Mg$_{3}$S$_{2}$Se in Cc, neutral selenium-on-sulfur antisite (SeS) (site 2 of 2), 72-atom cell, from the pure elements | PBEsol+D3(BJ) (remark: doubtful: it includes the strain energy of another functional's geometry) | formation energy 0.57 eV
Ge$_{3}$SiSn$_{2}$ in I-4m2 | HSE06 | computed energy band gap 0.39 eV
Ge$_{2}$O$_{8}$TiZr in Cmm2, (010) slab, 9.8 Å film | r²SCAN | E$_{surf}$ 0.99 J m⁻²
HfZr2PtAu2Al3 in Amm2 | GGA-PBEsol | density of states within about 0.4 eV of the Fermi energy 0.430 states/eV per atom
BeZn2SeTe2 in P3m1, (11-20) surface, 4.1 Å film | BEEF-vdW | valence band maximum below the vacuum level 5.90 eV
CoMoP2 in P63/mmc, (10-10) surface, 14.2 Å film | HSE12 | work function 5.13 eV
ZrRuI$_{6}$ (zirconium ruthenium iodide) in P31m, neutral zirconium-on-iodine antisite (ZrI) (site 2 of 2), 24-atom cell | r²SCAN (remark: doubtful: a missing or small moment may come from starting with too little spin, or none) | total spin moment per cell 0.003 μB | maximum site-projected spin moment 0.017 μB
chalcopyrite AgGaS$_{2}$, lithium-on-silver substitution (LiAg), 1 in 8 | DD-r2SCANH | computed largest energy gap near the Fermi level 2.803 eV | computed HOMO-LUMO gap 2.803 eV; vs measured: undoped AgGaS2 (I-42d): band gap = 2.73 eV
Ga3Al2B3P8 in P222, Sn substituting for Ga (site 2 of 2), 1 in 6 | MACE-MPA-0+D3(BJ) (machine-learned potential) | substitution energy 0.86 eV
Nb-Co-Ga-Bi compound Nb$_{2}$Co$_{2}$GaBi in I-42d, neutral niobium-on-gallium antisite (NbGa), 24-atom cell, from the pure elements | vdW-DF (remark: doubtful: it includes the strain energy of another functional's geometry) | formation energy 2.97 eV
Ti-Nb-Ni compound Ti$_{2}$Nb$_{4}$Ni$_{9}$ in Cm | HSE12 | density of states within about 0.4 eV of the Fermi energy 0.511 states/eV per atom
HfTiAs in I4/mmm | GGA-PBEsol | density of states within about 0.4 eV of the Fermi energy 0.546 states/eV per atom | Hill-averaged shear modulus G$_{H}$ 75.15 GPa | VRH Young's modulus 194.0 GPa | elastic stiffness coefficient c$_{11}$ 218.2 GPa | elastic stiffness coefficient c$_{12}$ 137.5 GPa | elastic stiffness coefficient c$_{13}$ 99.32 GPa
Fe$_{2}$TlS$_{2}$ (iron thallium sulfide) in I4/mmm, (100) slab, 7.3 Å film | GGA-PBEsol | E$_{surf}$ 0.90 J m⁻²
Ba5Sr4 in I4/mmm, neutral Sr vacancy, 27-atom cell, Ba-rich | OFR2 (remark: doubtful: it includes the strain energy of another functional's geometry) | formation energy 0.97 eV
K2LiInAs2 in Cmce, (010) surface, 7.8 Å film | GGA-PBEsol | valence band maximum below the vacuum level 2.01 eV
ZrP in R3m, neutral Zr interstitial, 28-atom cell, P-rich | GGA-PBEsol | formation energy 6.67 eV
Ti-Ir-In compound Ti$_{3}$Ir$_{2}$In$_{3}$ in P-62m | r²SCAN | lattice parameter a 7.337 angstrom | cell parameter along the c axis 3.030 angstrom
Ru-Cu-Al compound Ru$_{2}$CuAl$_{3}$ in Cmmm, (010) slab, 12.5 Å film | r²SCAN | E$_{surf}$ 2.21 J m⁻²
NiAgCu4Al2 in R3m, (11-20) surface, 10.3 Å film | SG4 (remark: doubtful) | density of states within about 0.2 eV of the Fermi energy 0.406 states/eV per atom
Ba2TaO4 in I4/mmm, (001) surface, 13.3 Å film | HISS (remark: doubtful) | work function 2.61 eV
Ti-In compound Ti$_{3}$In$_{2}$, thin (10-11)-oriented layer, about 8 Å thick ({411} on the underlying cubic axes), with Al for the outermost In | LDA | magnetization M 0.36 μB per atom
Ba-Zn-Ga compound BaZn$_{3}$Ga in I4mm, (100) slab, 4.5 Å film | HSE06 | computed energy band gap 0.00 eV
Ca$_{3}$TaN$_{3}$ (calcium tantalum nitride) in Cmcm, (001) slab, 12.7 Å film | BLYP | valence band maximum below the vacuum level 2.07 eV
NbWGe$_{4}$ (niobium tungsten germanide) in C2/m, (110) slab, 6.2 Å film | GGA-PBEsol | work function 4.79 eV